Simulation summary

Within r2SCAN, P$_{\mathrm{Ge}}$ (site 1 of 3) in Ge$_{3}$Si in P$\bar{6}$m2 (1/24 substitution) is found to have a lattice constant a of 3.950 Å, a lattice constant c of 12.97 Å, a mean distance from the doped site to its 4 nearest neighbours of 2.388 Å and a change in volume per atom of -0.590 %.
Within PBEsol, orthorhombic ZnSiN$_{2}$ in Pna2$_{1}$ is found to have a lattice constant a of 5.240 Å, a lattice constant b of 6.241 Å, a lattice constant c of 5.029 Å, a density of 4.906 g/cm³, a mean distance to the nearest neighbour of 1.815 Å and a mean distance from Zn to its 4 nearest neighbours of 2.037 Å. When it is measured, a = 5.246, b = 6.28, c = 5.022 Å (powder XRD, on the paper's own axes).
Within PBE+D3(BJ), vanadium on the Nb site in NbMoSe$_{2}$Te$_{2}$ in P$\bar{6}$m2 (x_V = 11.1%) is found to have a lattice constant a of 3.480 Å, a lattice constant c of 12.67 Å, a mean distance from the doped site to its 6 nearest neighbours of 2.529 Å and a change in volume per atom of -0.348 %.
orthorhombic Ag$_{3}$Sn was studied in PBE, where its lattice constant a equals 4.877 Å, its lattice constant b equals 6.059 Å, its lattice constant c equals 5.258 Å, its density equals 9.454 g/cm³, its mean distance to the nearest neighbour equals 2.985 Å and its shortest distance between two atoms equals 2.980 Å. As measured, it has a = 4.78, b = 5.968, c = 5.184 Å (diffraction, on the paper's own axes) and a density of 9.93 g/cm³ (Cu3Ti type (oP8)).
Br$_{\mathrm{S}}$ in zinc-blende ZnS in F$\bar{4}$3m (1/16 substitution) was studied in r2SCAN, where its lattice constant a equals 5.448 Å, its mean distance from the doped site to its 4 nearest neighbours equals 2.665 Å and its change in volume per atom equals 3.322 %.
Ba$_{3}$ZrHf$_{2}$O$_{9}$ in P4/mmm was studied in PBEsol, where its lattice constant a equals 4.165 Å and its lattice constant c equals 12.50 Å.
AlScGaN3 in I4mm was studied in PBEsol, where its lattice constant a equals 3.048 Å and its lattice constant c equals 12.62 Å.
Within PBEsol, Si$_{\mathrm{N}}$ in BN in F$\bar{4}$3m (1/27 substitution) is found to have a lattice constant a of 3.653 Å, a mean distance from the doped site to its 4 nearest neighbours of 1.820 Å and a change in volume per atom of 3.827 %.
In$_{\mathrm{Bi}}$ in a sheet of BiSbTe$_{3}$ (1/4 substitution) was studied in PBE, where its lattice constant a equals 4.358 Å, its lattice constant b equals 7.536 Å, its height between the outermost atoms equals 7.522 Å, its mean distance from the doped site to its 6 nearest neighbours equals 3.066 Å and its change in area per atom equals -0.719 %.
Within r2SCAN, Sb$_{\mathrm{Sn}}$ in SnSiO$_{4}$ in C222$_{1}$ (1/4 substitution) is found to have a lattice constant a of 7.523 Å, a lattice constant b of 6.834 Å, a lattice constant c of 7.648 Å, a mean distance from the doped site to its 4 nearest neighbours of 1.975 Å and a change in volume per atom of 1.671 %.
TiTaAl4 in Amm2 was studied in PBEsol, where its lattice constant a equals 3.970 Å, its lattice constant b equals 3.901 Å, its lattice constant c equals 12.14 Å, its density equals 5.947 g/cm³, its mean distance to the nearest neighbour equals 2.708 Å and its shortest distance between two atoms equals 2.695 Å.
LiYS$_{2}$ in R$\bar{3}$m was studied in PBE, where its lattice constant a equals 3.908 Å and its lattice constant c equals 18.52 Å. Experiment gives it a = 3.898, c = 18.56 Å.